* In5PS4Cl2 (No. 38): LAK volume 31.5 Å^3/atom
* Si2GeC (Cm), -1% uniaxial strain along [010]: LDA volume 14.5 Å^3/atom
* PbSnI6 (No. 146): PBE+D3(BJ) volume 40.9 Å^3/atom
* zinc-blende FeN, biaxial ε_∥ = +0.5%, (001) plane: LDA volume 9.0 Å^3/atom [lab value: unstrained FeN (F-43m): volume = 9.99 Å³/atom (diffraction)]
* TaW2Mo2C5 (No. 156), P3m1 ordering, 17% unlike pairs: PET-OMat-S (machine-learned potential) volume 10.7 Å^3/atom
* Sc3GaO6 (No. 146), +1.2% uniaxial strain parallel to [1-100]: LDA volume 10.8 Å^3/atom
* Mn3Ni3AsP2 (No. 174), biaxial ε_∥ = -2.4%, (0001) plane: SevenNet-0 (machine-learned potential) volume 11.6 Å^3/atom
* wurtzite CuCl (No. 186): PET-MAD-S 1.6+D3(BJ) (machine-learned potential) volume 18.8 Å^3/atom [lab value: volume = 21.25 Å³/atom (diffraction)]